K2ScH5 (space group P4/mmm)
functional: PBEsol
volume: 19.0 Å³/atom

triclinic CdGaAlSSe3 (space group No. 1)
functional: TM
remark: doubtful: the cell isn't fully relaxed
volume: 24.5 Å³/atom

tetragonal Fe2NiZnC (space group No. 123)
functional: r²SCAN
volume: 10.9 Å³/atom

tetragonal ordered Sn0.5Ge0.5S2 (space group No. 82)
functional: r²SCAN
volume: 26.5 Å³/atom

monoclinic NbAs2 (space group No. 12)
functional: PBEsol
volume: 17.7 Å³/atom
measured: volume = 18.01 Å³/atom (295 K, diffraction)

Ga4NP3 (space group R3m)
functional: r²SCAN
volume: 18.0 Å³/atom

chalcopyrite CuBS2, under biaxial strain of +1.5% in the (100) plane
functional: PET-OMAD-S (machine-learned potential)
volume: 14.0 Å³/atom

rhombohedral Cu2TeBr6 (space group No. 148), [1-100] axis strained uniaxially by +1.2%
functional: r²SCAN+D3(BJ)
volume: 28.1 Å³/atom

orthorhombic VWB2 (space group No. 38), at 10 GPa
functional: r²SCAN+rVV10
volume: 9.3 Å³/atom

orthorhombic Hf4PtZn (space group No. 65)
functional: r²SCAN
volume: 19.4 Å³/atom

tetragonal Ba2CuAuO4 (space group No. 123), under biaxial strain of -1% in the (100) plane
functional: PBEsol
volume: 16.3 Å³/atom

rhombohedral ordered ZnS0.2Se0.8 (space group No. 160)
functional: r²SCAN+D3(BJ)-ATM+SOC
volume: 21.8 Å³/atom